We ran rVV10 on a two-dimensional (2D) nanosheet of orthorhombic Al2 Cl4 Cr1 Mn1 O4 in Fmm2 (layer count 2) and found that its computed energy band gap is 0.22 eV. We ran GGA-PBEsol on orthorhombic Ge1 Si1 Ta1 Zr1 in Pmmm and found that its computed energy band gap is 0.00 eV. In the lab, LiO (P63/mmc) shows an optical gap of 3.0 eV (powder, 295 K, UV/Vis diffuse reflectance). We ran HSE06@PBE on hexagonal LiO in P6₃/mmc and found that its computed energy band gap is 4.22 eV. When a (110)-oriented slab of Na2 Se1 (~10 Å thick, outermost Na replaced by Ag) is calculated with HSE06@PBE, the computed energy band gap is 1.34 eV. We ran r2SCAN+rVV10 on a (11-20)-oriented surface of trigonal Co1 Fe1 Ni1 in P3m1 (6.3 Å slab) and found that its computed energy band gap is 0.00 eV. When a (001)-oriented surface of monoclinic ordered Hf₀.₅Zr₀.₅O₂ in P2₁ (10.5 Å slab) is calculated with HSE06@PBE, the computed energy band gap is 3.68 eV. When Al0.75Ga0.25N (alloy, wurtzite, P63mc) is measured, the band gap is 5.25 eV (film, 300 K, deep-UV photoluminescence). When cubic ordered Al₀.₇₅Ga₀.₂₅N in Pm-3m is calculated with LDA, the computed energy band gap is 1.82 eV. When a (010)-oriented surface of monoclinic Ir5 Ru1 in C2/m (12.1 Å slab) is calculated with LDA, the computed energy band gap is 0.00 eV.